DFT results

tetragonal barium metatitanate, at 4 GPa by HSE06 hybrid DFT → computed band gap 3.24 eV; vs measured: BaTiO3 (P4mm) at ambient pressure: band gap 3.2 eV
bismuth sesquioxide (P-3m1, No. 164) by GW (G₀W₀@PBE) → computed band gap 1.45 eV; vs measured: Bi2O3 (phase not stated): band gap 2.8 eV (300 K, direct)
Ge2NI (Pmn21) by GW (G₀W₀@PBE) → computed band gap 1.17 eV
wurtzstannite copper zinc tin sulphide by SCAN → computed band gap 0.34 eV